Within MS2, Si7C (Amm2) (-2.4% biaxial strain in the (001) plane) is found to have a density of states N(E) averaged over approximately E_F ± 0.2 eV of 0.045 states/eV per atom. Within rev-vdW-DF2, ZnPbS2 (P4mm) is found to have a crystal density of 6.192 g/cc, a mean nearest-neighbour distance of 2.551 Å, a lattice constant a of 4.838 Å, a unit-cell edge length c of 3.857 Å and an average Pb-site bond length (4 nearest neighbors) of 2.944 Å. HfNbTi2Si4 (Pmm2) (at 3 GPa) was studied in PBE, where its largest Ti–ligand distance in the first coordination shell equals 2.986 Å and its ΔV/V_0 equals -2.274 %. β-quartz germania (at 12 GPa) was studied in GLLB-SC, where its hole effective mass (harmonic mean over directions) equals 2.855 mₑ. Within r2SCAN, YSc2N3 (P-3m1) (under uniaxial strain of +1% in the [0001] direction) (remark: without LO-TO splitting) is found to have a highest phonon wavenumber at q = 0 (without LO–TO splitting) of 631 cm^-1. TaWS4 (P-6m2) (under uniaxial strain of +1.6% in the [11-20] direction, other dimensions fixed) was studied in optB88-vdW, where its density of states N(E) averaged over approximately E_F ± 0.2 eV equals 0.402 states/eV per atom, its strain energy E_s equals 3.090 meV per atom and its uniaxial stress (tension positive) equals 3.272 GPa. Within PBEsol, CdMnSe2 (Pm) (+2% biaxial strain in the (100) plane) is found to have a net spin moment of 0.00 μB/atom. As measured, ZnAl2Se4 (I-4) has a volume of 23.58 Å³/atom (diffraction). Within PET-OMAD-S (machine-learned potential), zinc aluminum selenide (I-42m) is found to have a mean atomic volume of 23.4 A^3/atom. TiS2 (P-3m1) (+3% biaxial strain in the (0001) plane, other dimensions held) was studied in LDA, where its average electron speed at the Fermi level equals 3.114 10⁵ m/s, its strain energy E_s equals 17.59 meV per atom and its ⟨σ_∥⟩ (tension positive) equals 5.238 GPa. Within SevenNet-l3i5+D3(BJ) (machine-learned potential), Al4TeSeS2 (P3m1) (biaxially strained by +1.5% in the (0001) plane, cell otherwise fixed) (remark: without LO-TO splitting) is found to have a highest phonon wavenumber at q = 0 (without LO–TO splitting) of 512 cm^-1. Within MACE-MPA-0 (machine-learned potential), LiPbSi (P6_3/mmc) is found to have a ΔE_f of 0.14 eV atom⁻¹. Ba3ZrTi2O9 (P4mm) (+2.25% biaxial strain in the (001) plane, other dimensions held) was studied in PET-OMAD-S (machine-learned potential), where its strain energy E_s equals 15.21 meV per atom and its ⟨σ_∥⟩ (tension positive) equals 7.682 GPa. RuCo2PtSi4 (R-3m) was studied in r2SCAN, where its density of states N(E) averaged over approximately E_F ± 0.2 eV equals 0.451 states/eV per atom. lithium bismuthate (R-3c) (+1% (0001) biaxial strain) was studied in PBE, where its mean atomic volume equals 12.5 A^3/atom. ZrTiGe2Si2 (F222) was studied in LDA, where its density of states N(E) averaged over approximately E_F ± 0.2 eV equals 0.351 states/eV per atom. MnFePd3Ni3 (P4mm) (biaxially strained by -1.5% in the (001) plane, cell otherwise fixed) was studied in r²SCAN+rVV10, where its net spin moment equals 1.26 μB/atom.